According to DFT-LDA, YRu (space group P6_3/mmc, #194) has a cell volume per atom of 21.8 A^3/atom.
According to HSE06 hybrid DFT, ScRhCuSi (space group F-43m, #216) has a cell volume per atom of 14.3 A^3/atom.
According to DFT (PBEsol), ordered RbCd0.5Zn0.5F3 (space group Fm-3m, #225) has a cell volume per atom of 15.5 A^3/atom.
According to DFT (PBEsol), ZrAgZnIn (space group Cmm2) has a cell volume per atom of 18.3 A^3/atom.
At the r2SCAN meta-GGA level, LaTeBr (space group P4/nmm) shows a cell volume per atom of 31.0 A^3/atom.
According to HSE12s, B20 RuGe (space group P213) has a cell volume per atom of 13.9 A^3/atom.
At the SevenNet-0 (machine-learned potential) level, CaLaAuCu (space group Amm2, #38) shows a cell volume per atom of 25.8 A^3/atom.
According to HSE06 hybrid DFT, Ag2TiInO4 (space group C2/m) (remark: not the ground state) has a cell volume per atom of 13.9 A^3/atom.
According to r2SCAN meta-GGA, Y2O2Te (space group I4/mmm, #139) (-0.8% biaxial strain in the (110) plane) has a cell volume per atom of 19.0 A^3/atom.
At the HSE06 hybrid DFT level, LiCd2GaS4 (space group I-42m) shows a cell volume per atom of 22.8 A^3/atom.
According to OFR2, Pd3CuNi2In6 (space group R-3, #148) has a cell volume per atom of 18.7 A^3/atom.
According to r2SCAN+SOC, Au2ZnGeTe4 (space group I-4, #82) has a cell volume per atom of 29.8 A^3/atom.
At the DFT (PBEsol) level, ScAlN2 (space group R-3m) (-1.6% uniaxial strain along [11-20]) shows a cell volume per atom of 9.6 A^3/atom.
At the DFT-LDA level, YScS3 (space group C2/m) shows a cell volume per atom of 21.6 A^3/atom.
According to BEEF-vdW, WMo2Cr (space group F-43m) (-2.25% biaxial strain in the (001) plane) has a cell volume per atom of 14.5 A^3/atom.
According to r2SCAN meta-GGA, Zr4SiGe7 (space group Cm) has a cell volume per atom of 18.1 A^3/atom.
In experiments on unstrained MoP (P-6m2), the volume is 14.35 Å³/atom (diffraction). According to WC, MoP (space group P-6m2) (+1% biaxial strain in the (0001) plane) has a cell volume per atom of 14.5 A^3/atom.
According to PET-OMat-S (machine-learned potential), Cu3In2GaO6 (space group C2/m, #12) has a cell volume per atom of 13.2 A^3/atom.
According to MACE-MPA-0 (machine-learned potential), Ta8MnMo (space group P-1) has a cell volume per atom of 17.2 A^3/atom.
At the DFT (PBEsol) level, AgCuIn2Se4 (space group I-4) (at 4 GPa) shows a cell volume per atom of 24.2 A^3/atom.
At the r2SCAN+rVV10 level, ordered Hf0.5Zr0.5SeTe (space group C2/m, #12) shows a cell volume per atom of 28.6 A^3/atom.
According to DFT-LDA, Mg2ZnO3 (space group Immm, #71) has a cell volume per atom of 10.1 A^3/atom.
At the DFT (PBEsol) level, GeC2N4 (space group Pn-3m, #224) shows a cell volume per atom of 23.2 A^3/atom.
According to r2SCAN meta-GGA, LaCuAlSi2 (space group I-4m2, #119) has a cell volume per atom of 18.1 A^3/atom.
In experiments on unstrained CdS (P63mc), the volume is 25.12 Å³/atom (diffraction). At the SCAN level, wurtzite CdS (space group P6_3mc, #186) (+2% uniaxial strain along [0001]) shows a cell volume per atom of 25.3 A^3/atom.
According to HSE06 hybrid DFT, ScHf4Ti (space group Amm2, #38) has a cell volume per atom of 22.0 A^3/atom.
At the rev-vdW-DF2 level, Sc3AsS2 (space group P-3m1, #164) shows a cell volume per atom of 18.4 A^3/atom.
At the HISS+SOC level, TaMo7 (space group P4/mmm, #123) shows a cell volume per atom of 15.6 A^3/atom.
According to MACE-MPA-0 (machine-learned potential), RbBa2AgBr6 (space group R3, #146) has a cell volume per atom of 41.6 A^3/atom.
At the DFT (PBEsol) level, Ba2ZrNbO6 (space group Fm-3m, #225) (at 2 GPa) shows a cell volume per atom of 13.9 A^3/atom.
At the PET-OMat-S (machine-learned potential) level, CoNiMn2 (space group P4/mmm, #123) shows a cell volume per atom of 12.1 A^3/atom.
When unstrained MgTe (P63mc) is measured, the volume is 33.00 Å³/atom (diffraction). At the PET-OMAD-S+D3(BJ) (machine-learned potential) level, wurtzite MgTe (+1.5% biaxial strain in the (0001) plane) shows a cell volume per atom of 32.6 A^3/atom.